First-principles data

As measured, CaTeO4 (Pna21) has a volume of 16.87 Å³/atom (293 K, diffraction). r²SCAN gives CaTeO4 (P2/c) an atomic volume of 13 Å3/atom.
r²SCAN predicts that In₅ScLa₆ (P2/m, No. 10) has an atomic volume of 31 Å3/atom.
r²SCAN gives Au₄Y₃La₂ (P2₁/c, No. 14) an atomic volume of 27 Å3/atom.
r2SCAN+U gives V₂BaSbO₈ (P3̄, No. 147) an atomic volume of 15 Å3/atom.
r²SCAN gives TcFr₂F₆ (Fm3̄m, No. 225) an atomic volume of 22 Å3/atom.
r²SCAN predicts that Ga₂Rh₅Ti (I4/mmm, No. 139) has an atomic volume of 14 Å3/atom.
r²SCAN gives In₃AgMg₄Ba₂ (P4̄m2, No. 115) an atomic volume of 29 Å3/atom.
r2SCAN+U gives URb₃I₂Br₆ (C2/m, No. 12) an atomic volume of 44 Å3/atom.
r2SCAN+U gives FeAcO₃ (Imma, No. 74) an atomic volume of 13 Å3/atom.
r2SCAN+rVV10 gives BiPbK (Imm2, No. 44) an atomic volume of 36 Å3/atom.
r2SCAN+rVV10 predicts that VAu₂Cs₂Te₄ (C222, No. 21) has an atomic volume of 34 Å3/atom.
r²SCAN predicts that AuPd₂La (R3̄m, No. 166) has an atomic volume of 21 Å3/atom.
r²SCAN predicts that Cu₉Mg₂Sr (P6₃/mmc, No. 194) has an atomic volume of 15 Å3/atom.
r²SCAN gives Ir₄NiSc₅ (P4/mmm, No. 123) an atomic volume of 16 Å3/atom.
r²SCAN predicts that NiMgSi (Pnma, No. 62) has an atomic volume of 14 Å3/atom.
r2SCAN+U+rVV10 predicts that Ra2NiCl6 (Fm-3m) has an atomic volume of 25 Å3/atom.